| compound | space group | case | functional | mean atomic volume [Å3/atom] | experiment |
|---|---|---|---|---|---|
| tetragonal ScZrTaO6 | P42nm, tetragonal | -2.4% equibiaxial strain in (001) | DFT (PBEsol) | 11.7 | - |
| Hf2ZrN2 | R-3m | - | rev-vdW-DF2 | 14.1 | - |
| rhombohedral GeBi2Te4 | R-3m, rhombohedral | uniaxial strain ∥ [1-100]: -2.4% | rVV10 | 33.6 | unstrained GeBi2Te4 (R-3m): volume = 29.61 Å³/atom (diffraction) |
| orthorhombic Cu2Ag3 | Immm, orthorhombic | - | hybrid DFT (HSE06) | 15.5 | - |